Computed values

Calculations on TiO2 (P63/mmc) with PET-OMat-S (machine-learned potential) yield an average volume per atom of 24.8 Å^3/atom. In experiments on TiO2 (P42/mnm), the volume is 10.41 Å³/atom (diffraction).

With LDA, we obtain for GeSSe (P3m1) an average volume per atom of 20.1 Å^3/atom.

With PBE, we obtain for GaY₂N₃ (Cm, #8) an average volume per atom of 15.9 Å^3/atom.

Calculations on NiPtGe₃ (P3m1, #156) with PET-OMat-S (machine-learned potential) yield an average volume per atom of 16.8 Å^3/atom.

With PET-OMAD-S (machine-learned potential), we obtain for Li8S3O (Pm-3m) (+1.5% biaxial strain in the (001) plane) an average volume per atom of 13.5 Å^3/atom.

Calculations on Co₂PdF₆ (Cmce, #64) with PBE+U yield an average volume per atom of 12.5 Å^3/atom.

With r2SCAN, we obtain for Mo₆SbS₈ (R-3, #148) (+1.5% biaxial strain in the (0001) plane) an average volume per atom of 18.9 Å^3/atom.

Calculations on Li2AuP (P63/mmc) with MACE-MPA-0 (machine-learned potential) yield an average volume per atom of 15.6 Å^3/atom.

Calculations on Ni₂PtMn (P2/m, #10) with SevenNet-0 (machine-learned potential) yield an average volume per atom of 12.8 Å^3/atom.

Calculations on Bi₃Ba₄NaO (I4/mcm, #140) (+2% uniaxial strain along [001]) with PBEsol yield an average volume per atom of 36.0 Å^3/atom.

With WC, we obtain for rock-salt barium sulfide (Fm-3m, #225) (+1% biaxial strain in the (001) plane) an average volume per atom of 32.6 Å^3/atom. When unstrained BaS (Fm-3m) is measured, the volume is 32.58 Å³/atom (diffraction).

With rev-vdW-DF2, we obtain for GaIn₃Se₂S₂ (P3m1, #156) (+3% biaxial strain in the (0001) plane) an average volume per atom of 28.3 Å^3/atom.

With LDA, we obtain for AsSb₃ (Cm, #8) (-1% biaxial strain in the (100) plane) an average volume per atom of 27.0 Å^3/atom.

Calculations on PbHfSr₂O₆ (I4/m, #87) with PBEsol yield an average volume per atom of 14.0 Å^3/atom.

With PET-OMat-S (machine-learned potential), we obtain for Al₂Ga₂InN₅ (Cm, #8) (+2.4% uniaxial strain along [001]) an average volume per atom of 12.1 Å^3/atom.

Calculations on PZT 50/50 (Pb₂ZrTiO₆) (Pmm2, #25) (+2% uniaxial strain along [001]) with PBE yield an average volume per atom of 14.5 Å^3/atom.

With Tersoff (force field), we obtain for zinc-blende SiGe (+2% uniaxial strain along [111]) an average volume per atom of 21.5 Å^3/atom.

Calculations on Ni₂MgCs₃F₉ (P6₃/mmc, #194) with PBE+U yield an average volume per atom of 15.9 Å^3/atom.

Calculations on Li3Sb (Fm-3m) (+2.4% biaxial strain in the (111) plane) with PBEsol yield an average volume per atom of 18.1 Å^3/atom. In the lab, unstrained Li3Sb (Fm-3m) shows a volume of 17.75 Å³/atom (diffraction).

With MACE-MPA-0 (machine-learned potential), we obtain for TaNbAl6 (C2/m) an average volume per atom of 15.3 Å^3/atom.

With PET-MAD-S 1.6 (machine-learned potential), we obtain for Pb₅Ge₂Si₅ (Pmm2, #25) an average volume per atom of 28.8 Å^3/atom.

Calculations on LaAuH₄ (Cmmm, #65) (at 4.5 GPa) with PBE+D3(BJ) yield an average volume per atom of 11.4 Å^3/atom.

Calculations on MoWSiN (Pmm2, #25) with SevenNet-0 (machine-learned potential) yield an average volume per atom of 13.2 Å^3/atom.

With MACE-MPA-0 (machine-learned potential), we obtain for WMo5C6 (Amm2) an average volume per atom of 10.3 Å^3/atom.

Calculations on ScMg₂PO₂ (I4/mmm, #139) with SevenNet-l3i5 (machine-learned potential) yield an average volume per atom of 13.7 Å^3/atom.

With GFN1-xTB (tight binding), we obtain for Sn₃Si₂ (R3m, #160) an average volume per atom of 28.7 Å^3/atom.

Calculations on NbMoN₂ (P3m1, #156) (at 10 GPa) with PET-OMat-S (machine-learned potential) yield an average volume per atom of 12.2 Å^3/atom.

Calculations on SnWS₄ (P-3m1, #164) with rev-vdW-DF2 yield an average volume per atom of 20.3 Å^3/atom.

Calculations on Nb₄AsP₃ (C2, #5) (-3% uniaxial strain along [010]) with MACE-MPA-0 (machine-learned potential) yield an average volume per atom of 15.8 Å^3/atom.

With MACE-MPA-0 (machine-learned potential), we obtain for Zn₃MgO₄ (Cm, #8) (-2.4% biaxial strain in the (100) plane) an average volume per atom of 12.0 Å^3/atom.

Calculations on B2 NiAl (Pm-3m) (at 10 GPa) with CHGNet 0.3.0 (machine-learned potential) yield an average volume per atom of 11.4 Å^3/atom. Experiment gives NiAl (Pm-3m) at ambient pressure a volume of 11.96 Å³/atom (diffraction).

With PBE, we obtain for FeLa₄Sb₉ (C2/m, #12) an average volume per atom of 29.2 Å^3/atom.